Simulation summary

formula & symmetry & case & functional & remark & result & experiment \\
\hline
Ag$_{2}$Na$_{3}$O$_{6}$Tl & No. 12 & - & r²SCAN+rVV10 & - & magnetic moment per atom 0.00 μB per atom & - \\
O$_{9}$V$_{5}$ & No. 1 & - & r²SCAN+U & - & site magnetic moment (max.) 1.39 μ_B; magnetic polarization J 0.58 T; energetic preference for ferromagnetism over the lowest-lying alternative ordering 11 meV per magnetic atom & - \\
Ge$_{3}$PbSe$_{4}$ & No. 6 & - & DD-r²SCANH with spin-orbit coupling & - & minimum direct energy gap less the fundamental gap with the dielectric-dependent hybrid DD-r²SCANH 0.43 eV & - \\
Al$_{3}$N$_{4}$Sc & No. 38 & start: r²SCAN, carriers: electrons & G0W0 from r²SCAN, with spin-orbit coupling where it matters, averaged at 300 K, over all directions & - & average electron effective mass (G0W0) 0.61 m_0 & - \\
LiNdO$_{6}$Ti$_{2}$ & No. 26 & - & HSE06 & 4f levels left out & calculated direct band gap 4.87 eV & - \\
Mg3Ga2S6 & R3 & - & r²SCAN & - & ρ 2.64 g/cm^3; energy relative to the most stable decomposition products 54 meV/atom; E$_{coh}$ 3.84 eV/atom & - \\
AlGa$_{3}$P$_{4}$ & No. 121 & carriers: electrons & PBEsol, with the gap widened to HSE06's & - & optical dielectric constant ε$_{∞}$ with the gap opened to match HSE06 8.7; static dielectric constant with the band gap corrected to the HSE06 value 10.9 & - \\
Cu$_{2}$K$_{2}$S$_{4}$Zr & No. 12 & - & r²SCAN & - & enthalpy of formation -1.30 eV/atom & - \\
CaIrSn2 & Cmcm & (010) surface & r²SCAN & - & WF 3.02 eV & - \\
La2NiTiO6 & P21/c & - & r²SCAN+U & - & calculated direct band gap 3.52 eV & - \\
AsN9 & P21/c & - & DD-r²SCANH with spin-orbit coupling & - & minimum direct energy gap less the fundamental gap with the dielectric-dependent hybrid DD-r²SCANH 0.05 eV & - \\
(001) B$_{2}$C$_{2}$Mg surface & No. 72 & - & r²SCAN & may be polar & surface energy γ 1.74 J m-2 & - \\
NbCu3 & Pmmn & - & r²SCAN & - & ρ 8.98 g/cm^3; energy relative to the most stable decomposition products 94 meV/atom; E$_{coh}$ 4.45 eV/atom; density of states at the Fermi level 0.29 per eV per atom & - \\
MgAu14In & Amm2 & - & r²SCAN & - & ρ 16.88 g/cm^3; energy relative to the most stable decomposition products 37 meV/atom; E$_{coh}$ 3.36 eV/atom; density of states at the Fermi level 0.29 per eV per atom & - \\
Mg$_{3}$MoO$_{6}$ & No. 148 & - & HSE06 & - & calculated band gap 3.84 eV & - \\
Y2In & P63/mmc & - & r²SCAN & - & surface energy of the most stable facet and termination 0.94 J m-2; work function Φ for the most stable facet and termination 3.39 eV & - \\
Hg$_{3}$SeTe$_{2}$ & No. 44 & - & r²SCAN+rVV10 & - & enthalpy of formation -0.18 eV/atom & - \\
Nb5Te2 & I4/mmm & - & r²SCAN+rVV10 & - & enthalpy of formation -0.28 eV/atom & - \\
Hf$_{4}$N$_{4}$Sc & No. 87 & - & r²SCAN & - & V/N 12.9 Å³/atom & - \\
(121) Ag$_{4}$Er$_{3}$Sn$_{4}$ surface & No. 71 & - & r²SCAN & - & non-dissociative NH$_{3}$ adsorption energy with the r2SCAN functional -1.35 eV & - \\
AgY & No. 221 & - & HSE06 & - & Heyd–Scuseria–Ernzerhof (HSE06) bulk modulus B 67 GPa; shear modulus (HSE06) 30 GPa; elastic modulus E at the HSE06 level 78 GPa & bulk modulus 70.1 GPa (single crystal, from measured single-crystal elastic constants) \\
TbLu & P-6m2 & (0001) surface & r²SCAN & - & surface energy γ 1.07 J m-2 & - \\
Y3CoRh & P21/m & (001) surface & r²SCAN & - & WF 2.97 eV & - \\
La$_{2}$O$_{7}$Pd$_{2}$ & No. 227 & - & r²SCAN & - & ρ 6.90 g/cm^3; energy relative to the most stable decomposition products -33 meV/atom; E$_{coh}$ 5.29 eV/atom & - \\
AuBa$_{8}$Sb$_{5}$ & No. 82 & - & G0W0 with spin-orbit coupling & - & calculated band gap 1.02 eV & - \\
(10$\bar{1}$0) Al$_{2}$MnSi surface & No. 194 & - & r²SCAN & - & surface energy γ 1.46 J m-2 & - \\
Ca$_{2}$O$_{8}$V$_{3}$ & No. 12 & - & HSE06 & - & V/N 12.0 Å³/atom & - \\
(100) O$_{4}$PbTi surface & No. 109 & - & r²SCAN & - & non-dissociative H$_{2}$ adsorption energy with the r2SCAN functional -0.12 eV & - \\
Pt$_{7}$S$_{8}$Sn$_{8}$Tc & No. 1 & - & HSE06 & - & calculated band gap 0.65 eV & - \\
Ca$_{2}$Fe$_{7}$O$_{11}$ & No. 12 & - & HSE06 & - & calculated band gap 0.00 eV & - \\
BaCaTi2O6 & Amm2 & (102) surface & r²SCAN & - & surface energy γ 1.15 J m-2 & - \\
emplectite BiCuS$_{2}$ & - & - & r²SCAN+rVV10 & - & magnetic moment per atom 0.00 μB per atom & - \\